Calculated properties

Task: estimate the r²SCAN+D4 result for CuSe (space group F-43m) (remark: doubtful: it includes the strain energy of another functional's geometry).
Answer: E_form -0.2 eV/atom
Experimentally, CuSe (P63/mmc) has a formation enthalpy of -0.205 eV per atom (at 298 K, by calorimetry).

Task: estimate the LDA result for Sn3Zn2S5 (space group I4/mmm).
Answer: E_form -0.6 eV/atom

Q: What does r²SCAN+rVV10 give for Ge2Sc2Se5 (space group P-3m1) (remark: doubtful: it includes the strain energy of another functional's geometry)?
A: The E_form is -1.1 eV/atom.

Task: estimate the LDA result for ZrSiC2 (space group P3m1) (remark: doubtful: it includes the strain energy of another functional's geometry).
Answer: E_form 0.0 eV/atom

Q: What does vdW-DF-cx give for InBN2 (space group P-6m2)?
A: The E_form is 1.0 eV/atom.

Q: What does MACE-MPA-0 (machine-learned potential) give for CeIrSi3 (space group I4mm)?
A: The E_form is -0.8 eV/atom.

Task: estimate the MACE-MPA-0 (machine-learned potential) result for BaTaNb2O6 (space group Amm2).
Answer: E_form -2.3 eV/atom

Q: What does TPSS give for ZnPtSe2 (space group P-3m1) (remark: doubtful: it includes the strain energy of another functional's geometry)?
A: The E_form is -0.1 eV/atom.

Task: estimate the PET-OMAD-S (machine-learned potential) result for K2AgLuCl6 (space group Fm-3m).
Answer: E_form -1.7 eV/atom

Q: What does LAK give for Ba3Y2O5F2 (space group I4/mmm)?
A: The E_form is -3.6 eV/atom.

Task: estimate the r²SCAN+D3(BJ) result for cubic CsPbF3 (space group Pm-3m).
Answer: E_form -2.8 eV/atom

Q: What does LDA give for Ni3ZnB (space group Pm-3m)?
A: The E_form is -0.2 eV/atom.

Q: What does LDA give for SnWO5 (space group I4mm)?
A: The E_form is -1.9 eV/atom.

Task: estimate the r²SCAN+rVV10 result for skippenite (Bi2Se2Te) (space group R-3m) (remark: doubtful: it includes the strain energy of another functional's geometry).
Answer: E_form -0.3 eV/atom
Experimentally, it has a formation enthalpy of -128 kJ/mol.

Task: estimate the r²SCAN result for CdIn2SnO6 (space group P-6m2) (remark: doubtful: it includes the strain energy of another functional's geometry).
Answer: E_form -1.5 eV/atom

Q: What does GGA-PBEsol give for Li2PbSrH6 (space group P4/mmm)?
A: The E_form is -0.2 eV/atom.

Q: What does GGA-PBE give for Sr2In2GaPb (space group P3m1)?
A: The E_form is -0.4 eV/atom.

Q: What does PBE+U give for SrMgCr4O8 (space group Imm2)?
A: The E_form is -2.2 eV/atom.

Q: What does SevenNet-0 (machine-learned potential) give for TiTaW2Mo4 (space group R-3m)?
A: The E_form is -0.2 eV/atom.

Task: estimate the SCAN result for KYSn2O6 (space group Fm-3m).
Answer: E_form -2.2 eV/atom

Q: What does GGA-PBEsol give for Y2O3 (space group R-3c)?
A: The E_form is -3.7 eV/atom.
When Y2O3 (cubic, Ia-3) is measured, the formation enthalpy is -1905 kJ/mol (298 K).

Task: estimate the GGA-PBE result for ordered Ga0.75Al0.25As0.5P0.5 (space group P3m1).
Answer: E_form -0.4 eV/atom

Task: estimate the GGA-PBEsol result for ordered LuIn0.5Ga0.5O3 (space group R3).
Answer: E_form -2.6 eV/atom

Task: estimate the PET-MAD-S 1.6 (machine-learned potential) result for Hf3Si4N7 (space group Immm).
Answer: E_form -0.6 eV/atom